Calculated properties

1. VCo3 (Pm-3m): HSE12 electronic density of states near the Fermi level (within about 0.4 eV) 0.303 states/eV per atom
2. Al2NiSr (#63): PBEsol formation energy per atom -0.4 eV per atom
3. Hf5ZrN6 (P-6): PET-OMat-S (machine-learned potential) GH 112.0 GPa, E_VRH 287.0 GPa, highest Γ-point phonon frequency of the simulation cell 663.4 cm⁻¹, energy of mixing ΔE_mix (reference states: ZrN and HfN, both in space group P-62m) 9.167 meV per atom, ν_VRH 0.282, longitudinal acoustic velocity (polycrystalline average) 5.662 km/s
4. Ti4MnRh3 (P4/mmm), (110) surface, 10.5 Å film: r²SCAN E_vac − EF 4.4 eV
5. Al5PAsSb3 (R3m), (11-20) surface, 6.3 Å film: PBEsol ionization potential (IP) 5.1 eV
6. Cu2NiSr (#166), (10-10)-oriented surface, d_slab = 5.9 Å: HSE06 (remark: doubtful: it includes the strain energy of another functional's geometry) E_surf 1.2 J/m²
7. TiCeGe (#129): MACE-MPA-0 (machine-learned potential) formation energy per atom -0.6 eV per atom
8. SrBi2O6 (P63/mcm): PET-OMat-S (machine-learned potential) V/N 17 Å³/atom; vs measured: SrBi2O6 (P-31m): volume 15.77 Å³/atom (diffraction)
9. Ga4SeS3Te2 (#8): HSE06 formation energy per atom -0.7 eV per atom
10. Sn3S4Se2, neutral selenium vacancy defect (Vac_Se) in a sheet, 27-atom simulation cell: rSCAN conduction band minimum below the vacuum level 5.1 eV
11. ReMo2TaSe8 (#25), neutral selenium vacancy defect (Vac_Se) (next to 1 Mo and 2 Ta), 24-atom cell, chemical potentials of the pure elements: PET-OMat-S (machine-learned potential) (remark: doubtful: it includes the strain energy of another functional's geometry) formation energy E_f 2.6 eV
12. GaY2Si2, film with its surfaces parallel to the (100) planes, thickness: approx. 8 Å, indexing: ordered cell, substitution: La for outermost Y: HSE06 electronic density of states near the Fermi level (within about 0.2 eV) 0.479 states/eV per atom
13. NiCoMoSi3 (#6): r²SCAN formation energy per atom -0.3 eV per atom
14. Nb2YGdO8 (#119): HSE06 total magnetic moment per atom 0.6 μB/atom
15. Ti2HfMgO7 (#5), neutral lithium in an interstitial position (Li_i), 33-atom simulation cell: PBEsol net magnetic moment of the simulation cell (spin only) 1 μB, maximum local spin moment 0.281 μB
16. HfCo2Si2 (#139), hafnium-site zirconium (Zr_Hf), sublattice concentration 1/5: HSE06 electronic density of states near the Fermi level (within about 0.4 eV) 0.287 states/eV per atom
17. NiPd2Co4 (#160), (11-20)-oriented surface, d_slab = 3.9 Å: r²SCAN electronic density of states near the Fermi level (within about 0.2 eV) 0.790 states/eV per atom, spin polarisation near the Fermi level -66.99 %, maximum local spin moment 2.205 μB
18. Al3GaIn2Sb6 (#1): GW (G0W0 from HSE06) computed largest energy gap near the Fermi level 1.352 eV, computed energy separation between the highest filled and lowest empty states 1.352 eV
19. Mg3YCu8 (P1), neutral Cu vacancy (site 3 of 4), 36-atom cell, from the pure elements: MS-B86bl (remark: doubtful: it includes the strain energy of another functional's geometry) formation energy E_f 1.2 eV
20. Ag2Cr2TiSe6 (P-31m), (10-10) surface, 10.8 Å film: HSE06 computed Eg 0.8 eV
21. Ti2ZnAl3 (Cmmm), (100) surface, 7.7 Å film: LDA electronic density of states near the Fermi level (within about 0.2 eV) 0.667 states/eV per atom
22. Y5Cu4Ga (P4/mmm): r²SCAN unit-cell parameter a 3.482 Å, lattice constant c 17.47 Å
23. CrN (#194), (11-20)-oriented surface, d_slab = 6.6 Å: PBEsol (remark: doubtful) mean NN distance 1.909 Å, geometric slab thickness excluding atomic radii 5.344 Å, minimum atomic pair distance r_min 1.856 Å
24. Pd2SrGe2 (#139), (100)-oriented surface, d_slab = 4.4 Å: r²SCAN E_vac − EF 3.7 eV